1. SrZn2Si2 [Imm2]: PET-MAD-S 1.6 (machine-learned potential) volume 19.0 Å³ per atom
2. 4H-SiC, at 2.5 GPa: HSE06@PBE calculated Eg^dir 4.422 eV; vs measured: SiC (3C, F-43m) at ambient pressure: smallest direct gap = 6.0 eV (298 K)
3. PbZnSSe [P3m1, #156], ε_[0001] = -3%, uniaxial: rev-vdW-DF2 strain energy 1.212 meV atom⁻¹, uniaxial stress (tension positive) -0.417 GPa
4. In2SeS [P-6m2]: PBE+D3(BJ) harmonic mean of the directional hole effective masses 0.157 m₀
5. Ti3Co3Ge2Si [P-62m]: SCAN (remark: doubtful: it includes the strain energy of another functional's geometry) heat of formation -0.68 eV atom⁻¹
6. BiSbS3 [R3m]: rev-vdW-DF2 heat of formation -0.41 eV atom⁻¹
7. Ti [Im-3m, #229]: MEAM (force field) volume 17.6 Å³ per atom; vs measured: volume = 17.68 Å³/atom (298 K, diffraction)
8. Ge2SbAsTe5 [P3m1]: rSCAN (remark: doubtful: it includes the strain energy of another functional's geometry) heat of formation -0.02 eV atom⁻¹
9. Li3OCl [Pm-3m, #221], (111) in-plane biaxial strain of +2.25%: PBEsol strain energy 3.965 meV atom⁻¹, mean in-plane stress σ∥ (positive = tensile) 2.774 GPa
10. SrCaZr2O6 [Cmmm]: HSE06 calculated Eg^dir 4.954 eV
11. Sr2ZrRuO6 [P4/mmm, #123], at 4 GPa: RPBE (remark: doubtful) total magnetic moment per atom 0.19 Bohr magnetons per atom
12. MnFe2Co [P3m1]: PBE heat of formation 0.06 eV atom⁻¹